formula, space group, method, result, experiment
orthorhombic LaZnInSe3 (lanthanum zinc indium selenide), "Cmcm, No. 63", r2SCAN+rVV10, mean La Bader volume 21.7 Å^3; mean Zn Bader volume 14.4 Å^3; mean In Bader volume 29.6 Å^3; mean Se Bader volume 34.8 Å^3, -
monoclinic NaMnF4 (sodium manganese fluoride), "P2_1/c, No. 14", r2SCAN + spin-orbit coupling, anisotropy constant K 0.44 MJ/m³; magnetic anisotropy energy (MAE) 0.21 meV per magnetic atom; anisotropy field 1.8 T; dimensionless magnetic hardness (κ) 1.23; BH_max limit 73 kJ/m³; spin part of the magnetisation 0.60 T, -
orthorhombic Y2CuZn3 intermetallic, "Pmm2, No. 25", r2SCAN, mean Bader charge on yttrium atoms 1.66 e; mean Bader charge on copper atoms -0.93 e; mean Bader charge on zinc atoms -0.79 e, -
orthorhombic BiInSe3 (bismuth indium selenide), "Pnma, No. 62", r2SCAN+rVV10, elastic modulus c44 13.5 GPa; elastic modulus c55 9.8 GPa; elastic modulus c66 25.5 GPa, -
triclinic C12H10N2O4S, "P-1, No. 2", r2SCAN+rVV10, volume per atom 9.8 Å3/atom, -
La4SnSe2S, Imma, r2SCAN+rVV10, unscreened intraband plasma energy 3.01 eV; lowest bare plasma energy over all polarisations 2.83 eV; lowest bulk plasmon energy 11.56 eV; percentage of solar radiation absorbed by an opaque slab 61 %; VLT (10 nm film) 50 %; hyperbolic spectral bandwidth Δ(ħω) 0.00 eV, -
tetragonal Mg12RhIn3 intermetallic, "P4/mmm, No. 123", r2SCAN, real dielectric function ε_1(633 nm) -23; imaginary relative permittivity (2nk) at 633 nm 17, -
monoclinic Ca2InNbO6 (calcium indium niobium oxide), "P2_1/c, No. 14", r2SCAN, CBM effective mass 1.00 m_0, -
orthorhombic LaNbN2 (lanthanum niobium nitride), "Pnma, No. 62", r2SCAN, n(N 2p) per atom summed over filled states 3.9; E_F-referenced center of mass of the occupied N 2p partial DOS -4.29 eV, -
cubic rubidium hexachloroplatinate (Rb2PtCl6), "Fm-3m, No. 225", r2SCAN+rVV10, volume per atom 26.3 Å3/atom, volume = 26.82 Å³/atom (diffraction)
rhombohedral Rb6NbI12 (rubidium niobium iodide), "R-3, No. 148", r2SCAN+rVV10, n(Rb 4p) per atom summed over filled states 6.0; E_F-referenced center of mass of the occupied Rb 4p partial DOS -10.04 eV; n(Nb 4d) per atom summed over filled states 3.8; n(I 5p) per atom summed over filled states 5.4; E_F-referenced center of mass of the occupied I 5p partial DOS -1.34 eV, -
monoclinic RbNaCoO3 (rubidium sodium cobalt oxide), "C2/c, No. 15", r2SCAN+U, VB1–VB2 splitting in the spin channel of the VBM 0.04 eV, -
orthorhombic CaZnAl2 intermetallic, "Cmcm, No. 63", r2SCAN, volume per atom 20.3 Å3/atom, -
orthorhombic Hf3IrC (hafnium iridium carbide), "Cmcm, No. 63", r2SCAN, imaginary part of the dielectric constant due to interband transitions at 3 eV 12; imaginary part of the dielectric constant due to interband transitions at 5 eV 10, -
tetragonal Sr2ZrPt7Ge3 (strontium zirconium platinum germanide), "I-4m2, No. 119", r2SCAN, maximum ρλ over the transport axes 104 ×10⁻¹⁶ Ω m², -
Nb5AlP2, I4/mcm, r2SCAN, n(Nb 4d) per atom summed over filled states 4.3; E_F-referenced center of mass of the occupied Nb 4d partial DOS -2.71 eV; n(Al 3p) per atom summed over filled states 2.3; E_F-referenced center of mass of the occupied Al 3p partial DOS -2.59 eV; n(P 3p) per atom summed over filled states 3.4; E_F-referenced center of mass of the occupied P 3p partial DOS -5.30 eV, -